Calculated properties

HSE06@PBE predicts that SnGe3Si2N8 (Pm) has a calculated lowest direct bandgap of 3.611 eV. DFT-PBE predicts that monoclinic HfMo₂N₃ (C2/m) (uniaxial [010] strain of +1.6%) has a V/N of 10.8 Å^3/atom. DFT (LDA) gives trigonal InGaP₂ (P3m1) (remark: without LO-TO splitting) a highest optical phonon frequency at Γ of 365 cm⁻¹. Experiment gives InGaP2 (alloy, F-43m) a highest zone-centre phonon of 372 cm⁻¹ (infrared transmission). DFT-PBE gives hexagonal TiHfGe₂ (P6̄m2) a DOS at E_F of 0.763 states/eV per atom and an average band velocity magnitude at E_F of 4.073 10⁵ m/s. PET-OMat-S (machine-learned potential) predicts that tetragonal W₂Mo₂GeSi₇ (P4mm) (biaxially strained by -1.2% in the (001) plane) has a V/N of 13.6 Å^3/atom. DFT-PBE predicts that tetragonal InCuF₂Cl₂ (P4mm) has an average DOS within approximately ±0.2 eV of the Fermi level of 0.224 states/eV per atom. PET-MAD-S 1.6 (machine-learned potential) gives trigonal Ag₇In₃ (P3m1) (uniaxial [0001] strain of -0.8%) a V/N of 19.5 Å^3/atom. PBEsol+D3 gives trigonal InAl₅Sb₆ (P31m) an enthalpy of formation of -0.10 eV per atom.